DFT results

r²SCAN predicts that Sr2AuP (R3m) (remark: doubtful) has a lattice thermal conductivity parallel to c (300 K) of 0.928 W/(m·K).
rev-vdW-DF2 gives PtO2 (P63mc) (-1% biaxial strain in the (0001) plane) (remark: doubtful) a lattice thermal conductivity parallel to c (300 K) of 3.060 W/(m·K).
GGA-PBEsol gives trigonal ordered Mg0.25Zn0.75Se0.5Te0.5 (P3m1, no. 156) (remark: doubtful) a lattice thermal conductivity parallel to c (300 K) of 4.865 W/(m·K).
GGA-PBEsol gives CuIn2AsTe2 (I-4m2) (remark: doubtful) a lattice thermal conductivity parallel to c (300 K) of 7.068 W/(m·K).
r²SCAN gives tetragonal In2PN (P-4m2, no. 115) (remark: doubtful: two programs disagree under PBEsol; metallic, and in good metals electrons carry most of the heat; the lattice part leaves out scattering by electrons, so may be too high) a lattice thermal conductivity parallel to c (300 K) of 28.82 W/(m·K).
rev-vdW-DF2 predicts that trigonal PdO2 (P-3m1, no. 164) (remark: doubtful: two programs disagree under rev-vdW-DF2) has a lattice thermal conductivity parallel to c (300 K) of 4.690 W/(m·K).
GGA-PBEsol predicts that rhombohedral ordered ZnS0.75Se0.25 (R3m, no. 160) (remark: doubtful) has a lattice thermal conductivity parallel to c (300 K) of 15.13 W/(m·K).
r²SCAN predicts that HgZn7S6Te2 (P3m1) (+1% biaxial strain in the (0001) plane) (remark: doubtful) has a lattice thermal conductivity parallel to c (300 K) of 1.665 W/(m·K).
GGA-PBEsol gives AgGa5Te8 (P-42m) (remark: doubtful) a lattice thermal conductivity parallel to c (300 K) of 1.388 W/(m·K) and a lattice thermal conductivity (κxx + κyy + κzz)/3 at 300 K with one isotope per element of 2.478 W/(m·K). In the lab, AgGa5Te8 (I41/a) shows a thermal conductivity of 0.54 W/(m K) (polycrystal, 295 K, laser flash).
r²SCAN predicts that rhombohedral PbSi3Ge4 (R3m, no. 160) (remark: doubtful; metallic, and in good metals electrons carry most of the heat; the lattice part leaves out scattering by electrons, so may be too high) has a lattice thermal conductivity parallel to c (300 K) of 3.425 W/(m·K).
r²SCAN predicts that rhombohedral ordered Hg0.5Zn0.5S0.75Se0.25 (R3m, no. 160) (remark: doubtful) has a lattice thermal conductivity parallel to c (300 K) of 0.406 W/(m·K).
r²SCAN predicts that rhombohedral Y3In2Sc2N7 (R3m, no. 160) (remark: doubtful) has a lattice thermal conductivity parallel to c (300 K) of 6.221 W/(m·K).